First-principles data

When unstrained PdCoO2 (R-3m) is measured, the band gap is 0 eV (a metal, no gap).
Task: estimate the HSE06 result for delafossite PdCoO2 (R-3m, rhombohedral) (shear strain of +2.4% between the [11-20] and [1-100] directions).
Answer: computed energy band gap 0.0 eV

Task: estimate the PBEsol result for InAl2BSb4 (R3m, rhombohedral).
Answer: cell volume per atom 28 Å³/atom

Task: estimate the optB86b-vdW result for intermetallic YAgAl (P-6m2, hexagonal).
Answer: enthalpy of formation -0.5 eV/atom

Q: What does r2SCAN give for Hg2SnGeAs4 (I-4)?
A: The ρ is 6.874 g/cm3, the mean nearest-neighbor separation is 2.528 Å, the lattice constant a is 6.059 Å, the unit-cell parameter c is 11.74 Å and the mean separation ⟨d⟩ between arsenic and its 4 closest neighbors is 2.599 Å.

Task: estimate the MACE-MPA-0 (machine-learned potential) result for HfV2C2 (R-3m).
Answer: enthalpy of formation -0.6 eV/atom

Task: estimate the GFN1-xTB (tight binding) result for copper zinc iodide (Cu2ZnI4) (I-42m, tetragonal).
Answer: Debye temperature derived from elastic moduli 157.5 K

Q: What does r2SCAN give for ordered Ga0.2Al0.8P0.6As0.4 (R3m, rhombohedral)?
A: The harmonic mean of the directional hole effective masses is 0.296 m₀.

Task: estimate the r2SCAN result for intermetallic Mg2Y3Lu (P4/mmm, tetragonal).
Answer: ρ 4.671 g/cm3, mean nearest-neighbor separation 3.333 Å, lattice constant a 3.707 Å, unit-cell parameter c 12.68 Å and avg. NN distance at the Lu site (12 neighbors) 3.578 Å

Task: estimate the r²SCAN+D3(BJ)+SOC result for zirconium titanium silver nitride (ZrTi2AgN) (P4/mmm, tetragonal).
Answer: computed energy band gap 0.0 eV

Q: What does PBEsol give for Rb5NaO2Te (P4/mmm, tetragonal) (remark: doubtful)?
A: The harmonic mean of the directional hole effective masses is 2.243 m₀.

Task: estimate the PBEsol result for intermetallic BaIr (R-3m, rhombohedral) (remark: doubtful).
Answer: magnetic moment per atom 0.2 μB per atom

Task: estimate the PBEsol result for Zr2WAu (Fm-3m).
Answer: minimum optical phonon frequency ω_min at the Γ point (imaginary modes negative) 115.2 cm-1

Task: estimate the r2SCAN result for intermetallic Mg2Pd2Al (C2/m, monoclinic).
Answer: lattice constant a 8.751 Å, cell length b 5.545 Å, unit-cell parameter c 4.014 Å, ρ 5.528 g/cm3, mean nearest-neighbor separation 2.586 Å and mean separation ⟨d⟩ between palladium and its 10 closest neighbors 2.742 Å

Task: estimate the r²SCAN+rVV10 result for intermetallic SrCa2LaNi (P4/mmm, tetragonal) (-2.25% (100) biaxial strain, out-of-plane dimension fixed).
Answer: computed energy band gap 0.0 eV

Task: estimate the PBEsol result for intermetallic YCu4Ga (Cmmm, orthorhombic).
Answer: enthalpy of formation -0.3 eV/atom

Task: estimate the r²SCAN+rVV10 result for ordered Cs1.5Rb0.5NiO2 (Amm2, orthorhombic).
Answer: maximum local spin moment 1.312 μB and alloy formation enthalpy from the I4/mmm parent compounds Cs2NiO2 and Rb2NiO2 7.539 meV per atom